First-principles data

Compound & Symmetry & System & Method & Remark & Result & measured \\
\hline
orthorhombic TaBiSr2O6 & Pmm2 & - & GGA-PBE & - & electron band mass 2.38 m0 & - \\
tetragonal Ge3STe2 & I4/mmm & - & GGA-PBEsol & - & formation energy per atom -0.10 eV per atom & - \\
wurtzite copper(I) chloride & P63mc & -0.5% biaxial strain in the (0001) plane & SevenNet-l3i5 (machine-learned potential) & - & mean atomic volume 19.6 A^3/atom & unstrained CuCl (P63mc): volume 21.25 Å³/atom (diffraction) \\
trigonal ordered Ga0.5Al0.5N & P3m1 & +2% uniaxial strain along [1-100] & GGA-PBE & - & length of lattice vector a 3.216 Å; lattice constant c 10.24 Å; calculated density 4.575 g/cm3; mean nearest-neighbor separation 1.928 Å; minimum first-shell distance around Al 1.910 Å; d_max from Al to its first coordination shell 1.941 Å & - \\
cubic Laves phase Al2Ca & - & at 2 GPa & r²SCAN & - & electronic DOS in a window of about ±0.2 eV centered on the Fermi energy 0.420 states/eV per atom & - \\
trigonal ordered Cd0.5Zn0.5S & P3m1 & - & LDA & - & calculated minimum direct energy gap 1.190 eV & - \\
rhombohedral ordered In0.5GaAl0.5O3 & R3 & - & GGA-PBEsol & - & wavenumber of the lowest-lying optical phonon at the Brillouin zone centre (negative if imaginary) 147.8 cm⁻¹ & - \\
Pb5S2Se2Te & I-4m2 & at 1 GPa & GGA-PBEsol & - & mean atomic volume 30.4 A^3/atom & - \\
Pt2GaAl2 & P3m1 & - & GGA-PBE & - & formation energy per atom -0.86 eV per atom & - \\
monoclinic ZrO2 & P21/c & - & SevenNet-l3i5 (machine-learned potential) & - & energy relative to the fluorite phase -69.89 meV per atom & - \\
Ca6MgTl & R-3m & -1.5% biaxial strain in the (0001) plane & r²SCAN & - & electronic DOS in a window of about ±0.2 eV centered on the Fermi energy 0.691 states/eV per atom; strain energy 3.192 meV per atom; mean biaxial stress (tension positive) -0.909 GPa & - \\
tetragonal NiCoFe2 & P4mm & +1.5% uniaxial strain along [100], other dimensions held & GGA-PBEsol & - & net magnetic moment μ 1.82 μB per atom & - \\
orthorhombic ordered LiBaP0.5As0.5 & Pmm2 & - & GGA-PBE & - & mean atomic volume 26.6 A^3/atom & - \\
Bi2SbSe3 & P3m1 & on the lattice of Bi2SbTe3 & PBE+D3(BJ) & - & mean nearest-neighbor separation 2.957 Å; mean first-shell distance at the Se site 2.996 Å & - \\
BiGaSe2Te & R3m & - & PBEsol+D3(BJ) & - & formation energy per atom -0.30 eV per atom & - \\
trigonal ordered KGaS0.25Se1.75 & P3m1 & at 2 GPa & PBE+D3(BJ) & - & electronic DOS in a window of about ±0.4 eV centered on the Fermi energy 0.820 states/eV per atom & - \\
tetragonal SbNbS4 & I-4 & - & PBE+D3(BJ) & - & electron band mass 0.99 m0 & - \\
hexagonal indium nitride & - & - & GFN1-xTB (tight binding) & - & GH 28.57 GPa; E_VRH 76.26 GPa; elastic stiffness coefficient c11 118.8 GPa; elastic stiffness coefficient c12 56.96 GPa; elastic stiffness coefficient c13 52.35 GPa; elastic stiffness coefficient c33 131.0 GPa & C12 104 GPa (wurtzite, 300 K); InN (P63mc): C11 225 GPa (film, grazing-incidence inelastic x-ray scattering), C13 108 GPa (film, grazing-incidence inelastic x-ray scattering), C33 265 GPa (film, grazing-incidence inelastic x-ray scattering) \\
tetragonal CoMn & P4/mmm & -3% biaxial strain in the (110) plane, other dimensions held & LDA (VWN) & - & net magnetic moment μ 0.13 μB per atom & - \\
Cu2InAlSe4 & P-3m1 & +1.5% uniaxial strain along [11-20] & LDA & - & strain energy 0.843 meV per atom; tension-positive uniaxial stress 0.777 GPa & - \\
Ti4CN3 & C2/m & +1.6% uniaxial strain along [100], other dimensions held & optB88-vdW & - & electronic DOS in a window of about ±0.2 eV centered on the Fermi energy 0.377 states/eV per atom & - \\
hexagonal AlB5N6 & P-62m & - & GFN1-xTB (tight binding) & doubtful & electron band mass 1.22 m0 & - \\
orthorhombic In4BP4As & Imm2 & - & SCAN & doubtful: the gap is so narrow that the bands may be inverted & reciprocal of the direction-averaged inverse hole effective mass 0.132 m0 & - \\
monoclinic Ga2Gd2Ge5 & C2/m & - & PBE+U & - & mean atomic volume 21.0 A^3/atom & - \\